At the TPSS level, Hf2ZrCr2N5 (R3m) (+1% biaxial strain in the (0001) plane) shows a calculated Eg of 0.00 eV.
According to PBE+D3(BJ), Bi3SbSe6 (R3m) (remark: doubtful: the gap is so narrow that the bands may be crossed or inverted) has a calculated minimum vertical band gap of 0.044 eV.
According to r2SCAN, AuInSn2 (P-3m1) (remark: doubtful: it includes the strain energy of another functional's geometry) has an enthalpy of formation of -0.05 eV per atom.
According to PBE, PbMgSSe (P3m1) has a D_calc of 5.902 g cm⁻³, a ⟨dNN⟩ of 2.784 angstrom, an a-axis lattice constant of 3.997 angstrom, a unit cell dimension c of 6.964 angstrom and a ⟨dNN⟩ (Mg site, 6-fold coordination) of 2.741 angstrom.
At the PBEsol level, ordered ZnSe0.75S0.25 (Pm-3m) shows a lowest optical phonon frequency at Γ (imaginary shown as negative) of -182.9 cm-1.
Experiment gives Cd0.5Zn0.5Se (alloy, F-43m) at ambient pressure a band gap of 2.1 eV (experimental value quoted from Adachi's 2009 compilation). At the PBE0@PBE level, ordered Cd0.5Zn0.5Se (P3m1) (P = 4 GPa) shows a calculated Eg of 2.52 eV.
According to LDA, Ti3ZrSe5Te3 (P3m1) (remark: doubtful: it includes the strain energy of another functional's geometry) has an enthalpy of formation of -1.02 eV per atom.
According to GFN1-xTB (tight binding), ordered Sn0.125Si0.375Ge0.5 (Pmm2) (+2% biaxial strain in (001), no Poisson relaxation) has a lowest optical phonon frequency at Γ (imaginary shown as negative) of 53.77 cm-1.
At the GLLB-SC level, PtCs2Br6 (Fm-3m) (fixed Cs2PtI6 cell) shows a calculated minimum vertical band gap of 3.062 eV.
At the PBEsol level, RuSrS3 (Imma) shows a DOS within ~0.2 eV of EF of 0.871 states/eV per atom, a DOS spin polarization near EF of -19.95 % and a highest spin magnetic moment among all atomic sites of 0.795 Bohr magnetons.
According to PBE, ordered Sn0.5Ge0.5O2 (Pnc2) (remark: without LO-TO splitting) has a highest phonon wavenumber at q = 0 (without LO–TO splitting) of 717 cm-1.
According to PBE+D3(BJ), MoW3S2Se6 (Pm) (+1.5% [010] uniaxial strain) has an a-axis lattice constant of 5.605 angstrom, a b of 3.297 angstrom, a unit cell dimension c of 12.62 angstrom, a D_calc of 8.436 g cm⁻³, a ⟨dNN⟩ of 2.468 angstrom and a shortest center-to-vertex distance in the W coordination polyhedron of 2.393 angstrom.